At the SevenNet-l3i5 (machine-learned potential) level, SrZrNi4Si4 (P4mm) shows a bulk elastic modulus of 103 GPa. According to revPBE, CdHgZnSe₃ (Imm2) (remark: doubtful: the gap is so narrow that the bands may be inverted) has a directionally averaged hole effective mass (harmonic mean) of 0.067 m0. According to HSE06@PBE, YAlO3 (Cm) has a calculated bandgap of 4.13 eV. According to SevenNet-l3i5 (machine-learned potential), GeSc2Se2Te2 (R-3m) has a bulk elastic modulus of 14 GPa. At the HSE06@PBE level, cubic potassium germanium triiodide shows a calculated bandgap of 0.79 eV. According to MACE-MPA-0 (machine-learned potential), thallium indium sulfide-III (P6₃/mmc) ((112̄0) in-plane biaxial strain of +1%) has a lowest optical phonon frequency at Γ (imaginary shown as negative) of 15.84 cm-1. At the PET-OMAD-S (machine-learned potential) level, TiWAl₆ (P4/mmm) shows a G_VRH of 62.75 GPa, a Hill Young's modulus E_H of 161.2 GPa, a C11 of 174.7 GPa, a C12 of 147.3 GPa, a C13 of 57.14 GPa and a C33 of 251.9 GPa. According to HSE06 hybrid DFT, tellurium-I (+2% uniaxial deformation along [11̄00]) (remark: doubtful: the step to a band edge, which was taken from another method's bands, may not hold here) has a calculated bandgap of 0.47 eV. When unstrained Te (P3121) is measured, the band gap is 0.33 eV (0 K). According to r2SCAN meta-GGA, Zn₃S₂Se (Cm) (-2.4% strain along [100], no Poisson relaxation) has a CBM effective mass of 0.19 m0. At the DFT (PBE) level, a sheet of In2SeS (+2.4% biaxial strain in its plane) (remark: doubtful) shows a CBM depth below vacuum of 4.86 eV. At the DFT (PBEsol) level, BaNiF4 (Cmc21) shows a density of 5.228 g cm⁻³, an average nearest-neighbor distance ⟨d_NN⟩ of 2.084 Å, a lattice constant a of 4.150 Å, a b of 14.39 Å, a c-axis length of 5.786 Å and a mean distance between the nickel site and the 4 closest atoms of 1.976 Å. As measured, BaNiF4 (Cmc21) has a = 4.159, b = 14.492, c = 5.808 Å (296 K, diffraction, on the paper's own axes). At the DFT (PBE) level, ScTaFe₄ (P3̄m1) shows a ΔH_f of -0.23 eV atom⁻¹. According to DFT (PBEsol), HgZn₂SeTe₂ (P3m1) has a lowest optical phonon frequency at Γ (imaginary shown as negative) of 24.13 cm-1. According to rVV10, otavite (CdCO3) (R-3c) (+1.5% biaxial strain in the (0001) plane) has a directionally averaged hole effective mass (harmonic mean) of 1.702 m0, a strain-induced change in total energy of 2.374 meV/atom and a mean in-plane normal stress in the tension-positive convention of 2.319 GPa. According to PET-OMat-S (machine-learned potential), HfMoNbN₃ (Imm2) (under 16 GPa) has a volume per atom of 10.5 Å3/atom. According to DFT (PBEsol), BaSrO2 (R-3m) (-2.4% biaxial strain in the (11-20) plane) has a volume per atom of 18.3 Å3/atom. At the PET-OMat-S (machine-learned potential) level, ZrV₃Si₄ (Pm) shows a volume per atom of 14.4 Å3/atom. At the DFT (PBEsol) level, Al₃PAs₂ (P3m1) shows a CBM effective mass of 0.31 m0. According to r2SCAN+rVV10, HfTi₃N₄ (C2/m) ((100) in-plane biaxial strain of -3%) has a mean density of states in a window of roughly ±0.2 eV centred on E_F of 0.387 states/eV per atom. At the HSE06@PBE level, WMoS₂Se₂ (P6̄m2) (+0.5% uniaxial deformation along [11̄00]) shows a calculated bandgap of 0.96 eV. Experimentally, WMoS2Se2 (alloy, P63/mmc) has an optical gap of 1.74 eV (nanostructure, UV-Vis absorbance). According to r2SCAN+SOC, Ni₃Sn₄ (C2/m) (+1% uniaxial deformation along [010]) has a mean density of states in a window of roughly ±0.2 eV centred on E_F of 0.395 states/eV per atom, a strain-induced change in total energy of 0.659 meV/atom and a uniaxial stress (tension positive) of 1.198 GPa. According to DFT (PBE), Mg₅Zn₂O₇ (C2/m) ((100) in-plane biaxial strain of +3%) has a lattice constant a of 12.96 Å, a b of 3.114 Å, a c-axis length of 7.627 Å, a density of 4.242 g cm⁻³, an average nearest-neighbor distance ⟨d_NN⟩ of 2.111 Å and a shortest bond length from O to its first coordination sphere of 2.091 Å. According to DFT (PBEsol), a sheet of NbWS4 has an E_vac − E_F of 5.95 eV. At the HSEsol level, Pb₂ZrTiO₆ (lead zirconate titanate 50/50) (I4mm) shows a calculated bandgap of 3.63 eV.